- tetragonal Ti5MoAl10 in P4mm: PET-OMat-S (machine-learned potential) C44 92.27 GPa, Poisson's ratio (Hill) 0.245, longitudinal wave velocity of the polycrystalline aggregate 7.169 km s⁻¹, transverse acoustic velocity vT in polycrystalline form 4.167 km s⁻¹, Debye temperature (elastic) 548.1 K
- hcp Ni in P63/mmc: LDA volume per atom 10.1 Å³ per atom [measured: Ni (Fm-3m): volume 10.94 Å³/atom (diffraction)]
- beta-trilithium vanadate: HSEsol theoretical energy band gap 5.56 eV [measured: optical gap 3.87 eV (single crystal, UV-visible transmission edge)]
- wurtzite gallium(III) nitride, -1% biaxial strain in the (0001) plane: PET-MAD-S 1.6 (machine-learned potential) minimum optical phonon frequency ω_min at the Γ point (imaginary modes negative) 140.4 cm^-1
- orthorhombic MoNbCN in Pmm2: PBEsol formation energy from the elements -0.73 eV/atom
- trigonal InAuSb2 in P3m1: rSCAN density of states within about 0.2 eV of the Fermi energy 0.517 states/eV per atom, mean Fermi velocity ⟨vF⟩ 6.684 10⁵ m/s
- alpha2-Ti3Ga, +0.75% biaxial strain in the (0001) plane: PET-OMat-S (machine-learned potential) minimum optical phonon frequency ω_min at the Γ point (imaginary modes negative) 122.5 cm^-1
- tetragonal ZnSn3O4 in P4mm: LDA electron effective mass m* 0.44 m₀
- monoclinic Cs3RbFe2O5 in C2/c: PBE+U formation energy from the elements -1.66 eV/atom
- monoclinic AgCu4 in C2/m, +2% biaxial strain in the (100) plane: r²SCAN density of states within about 0.2 eV of the Fermi energy 0.297 states/eV per atom, E(ε) − E(0) 2.438 meV per atom, average in-plane normal stress (+ tensile, − compressive) 1.292 GPa
- rhombohedral AgBiO2 in R-3m, +0.5% biaxial strain in the (0001) plane: PBE electron effective mass m* 0.45 m₀
- cubic CuPt7 in Fm-3m, -0.5% uniaxial strain along [110]: PBEsol theoretical density 20.29 g cm⁻³, mean nearest-neighbour (NN) spacing 2.732 Å, minimum distance from Pt to its nearest neighbors 2.732 Å, longest Pt–X distance (X = first-shell neighbor) 2.748 Å, mean lateral strain ε_lat 0.169 % [measured: unstrained CuPt7 (kitagohaite, Ca7Ge type, Fm-3m): density 19.958 g/cm³ (calculated from X-ray cell)]
- orthorhombic HfZr3Si8 in Amm2: PBE formation energy from the elements -0.64 eV/atom
- rhombohedral ScAl3O6 in R-3, on the lattice of GaAl3O6: MACE-MPA-0+D3(BJ) (machine-learned potential) C44 90.67 GPa
- matlockite-type bismuthyl iodide, +1.6% biaxial strain in the (001) plane, other dimensions held: PBE+D3(BJ) (remark: without LO-TO splitting) highest Γ-point phonon frequency 417 cm^-1
- MoV3S8 in C2/m: LDA theoretical energy band gap 0.00 eV
- Cd2SeTe in R-3m: PBE (remark: doubtful) lattice constant c 20.77 Å
- monoclinic Al2TaNbO8 in Cm, +3.6% biaxial strain in the (001) plane, other dimensions held: PBEsol E(ε) − E(0) 38.92 meV per atom, average in-plane normal stress (+ tensile, − compressive) 13.37 GPa
- trigonal W2S3Te in P3m1: RPBE theoretical Eg^dir 1.082 eV
- rhombohedral Nb2CN in R-3m: PBE volume per atom 11.1 Å³ per atom
- BaCaSn2O6 in Pm: SevenNet-l3i5 (machine-learned potential) formation energy from the elements -2.13 eV/atom
- tetragonal Zn4GeSi3N8 in P-4, +0.8% biaxial strain in the (110) plane: PET-OMAD-S (machine-learned potential) volume per atom 10.6 Å³ per atom
- tetragonal Ba2SnPbO6 in P4/mmm: PBE formation energy from the elements -1.90 eV/atom
- SnCdSSe, sheet: PBEsol minimum optical phonon frequency ω_min at the Γ point (imaginary modes negative) 60.55 cm^-1